DFT results

| Crystal | Space group | Case | Theory | Calculated band gap [eV] | measured |
|---|---|---|---|---|---|
| Rh4ScMg | F-43m | - | HSE12+SOC | 0.00 | - |
| ZnNiBa | P-6m2 | - | HSEsol | 0.00 | - |
| Hf2NbSiC4 | P3m1 | - | DFT (PBEsol) | 0.00 | - |
| Si7C | Pmm2 | uniaxial strain ∥ [100]: -2.4% | GFN1-xTB (tight binding) | 0.00 | - |
| Zr2HfSiO8 | P-42m | - | HSE06 hybrid DFT | 5.51 | - |
| Al2CdO4 | P-42m | - | B3LYP | 4.32 | - |
| TlLiC | F-43m | - | LC-ωPBE | 3.15 | - |
| AlPO4 | F-43m | on the lattice of AlVO4 | DFT (PBEsol) | 4.14 | unstrained AlPO4 (phase not stated): optical gap 8.1 eV |
| Sc3BrCl2I6 | Cm | - | vdW-DF3-opt2 | 2.29 | - |
| WCaO4 | I4_1/a | uniaxially strained by +3% along [001], zero transverse strain | DFT (PBEsol) | 4.12 | - |
| Co3TaTi4 | P4/mmm | - | r2SCAN meta-GGA | 0.00 | - |
| LaAuZn2Ga | I-4m2 | - | WC | 0.00 | - |
| ZrHfRu2 | P4/mmm | on the lattice of ZrTaRu2 | optB86b-vdW | 0.00 | - |
| c-BP | - | - | HSE06 hybrid DFT | 2.05 | band gap 2.2 eV (powder, optical spectroscopy) |
| ZnMgSi2Sb4 | I-4 | - | HISS | 1.37 | - |
| HfTa2Nb3N6 | P-6m2 | - | DFT (PBEsol) | 0.00 | - |
| HfSrO3 | R-3c | - | DFT-LDA | 4.07 | HfSrO3 (cubic perovskite, Pm-3m): band gap 6.1 eV |
| Ti2SiGe | Pm | - | WC | 0.00 | - |
| In2BaTeSe3 | C2 | - | LAK | 2.37 | - |
| AlHg2KS4 | I222 | 1.5 GPa | RS-DDH | 2.65 | - |
| GaInNa2Te4 | I-42m | - | HSE06 hybrid DFT | 1.24 | - |
| Li2MgSnSe4 | P2/m | - | HSE06 hybrid DFT | 0.62 | Li2MgSnSe4 (orthorhombic diamond-like, Pmn21): band gap 2.62 eV (powder, 300 K, UV-vis-NIR diffuse reflectance) |
| SnAlCuS4 | I-4 | constrained to the CuAlSnSe4 lattice | DFT (PBEsol) | 0.87 | - |
| MgAl2Te4 | R-3m | - | DD-RSH-CAM | 1.53 | - |